| crystal | symmetry | system | measured | functional | result |
|---|---|---|---|---|---|
| Tl3VS4 | I-43m | - | - | DD-RSH-CAM with spin-orbit coupling | theoretical DD-RSH-CAM E_g(min. direct) − E_g(fundamental) 0.11 eV |
| Cs2GeSe3 | C2/m | - | - | AMSET without the carriers' screening of phonons (r²SCAN's bands fitted to HSE06's, with spin-orbit coupling) | μ_e (AMSET, 900 K) 0.0 cm²/Vs; peak n-type thermoelectric power factor S²σ at 900 K from AMSET 0.4 μW/(cm K²); AMSET thermopower at n = 10¹⁹ cm⁻³ and T = 900 K -484 μV K⁻¹; peak dimensionless figure of merit for electron carriers at 900 K with an assumed phonon thermal conductivity κ_ph 0.04; AMSET electron mobility along the second-best axis at 900 K 0.0 cm²/Vs; intrinsic electron–polar-phonon scattering rate at 900 K 1777.6 per ps |
| AgNO3 | R3c | - | - | r²SCAN | rigidity modulus 8 GPa; E 22 GPa |
| (1 0 -1)-oriented BiInTa2O8 surface | P-1 | - | - | r²SCAN+rVV10 | γ_surf 1.13 J/m² |
| Ca2Hf3O8 | C2/m | - | - | PBE0, of the electrons alone, at long wavelengths | birefringence Δn 0.166; optical index n 1.841 |
| Sc3ReB7 | Cmcm | - | - | r²SCAN | average volume per atom 10.3 Å³ per atom |
| BaAlO(BO3) | C2/c | without spin polarization | - | r²SCAN | average volume per atom 15.2 Å³ per atom |
| SiO2 | I-42d | - | SiO2 (amorphous, fused silica): band gap 9.0 eV (298 K) | HSE06 | theoretical bandgap energy 7.71 eV |
| cubic Sr2Si | - | - | Sr2Si (Pnma): volume 33.35 Å³/atom (diffraction) | r²SCAN | average volume per atom 37.0 Å³ per atom |
| Ca3Ga3Al | Imm2 | - | - | r²SCAN | bulk modulus 36 GPa |
| MgNi5B2 | Immm | (101) surface, no spin | - | r²SCAN | γ_surf 2.27 J/m² |
| TiV3O9 | Cc | - | - | r²SCAN+U | formation energy -2.53 eV/atom |
| AlZr4N3 | P63/mmc | - | - | r²SCAN | ρ(300 K) for 8 nm × 8 nm wire (r2SCAN, SOC-corrected where applicable) 79.5 μΩ·cm; Drude relaxation time at 300 K (r2SCAN, with any spin-orbit correction) 11.5 fs; electrical resistivity due to phonon scattering at 77 K in the Ziman approximation, using r2SCAN with any correction for spin-orbit interaction 5.61 μΩ·cm; r2SCAN plasma energy including any spin-orbit correction 2.58 eV; temperature coefficient of the phonon-limited resistivity at 300 K (r2SCAN, with any spin-orbit correction) 0.438 % per K; ratio of worst-direction to best-direction resistivity in r2SCAN, after any SOC correction 1.15 |
| Ti2PtN | Cmcm | - | - | r²SCAN | rigidity modulus 92 GPa; E 243 GPa |
| CaLa2C | P-3m1 | - | - | PBEsol | crystal density 4.57 g/cc; energy above the lowest-energy combination of other phases 29 meV per atom; D(E_F) 0.91 per eV per atom |
| ordered In0.75Ga0.25P | P-43m | - | In0.75Ga0.25P (P63mc): band gap 1.6 eV (nanostructure, 10 K, photoluminescence assigned to band-to-band emission) | HSE06 | theoretical smallest valence-to-conduction band separation at the same k-point 1.58 eV |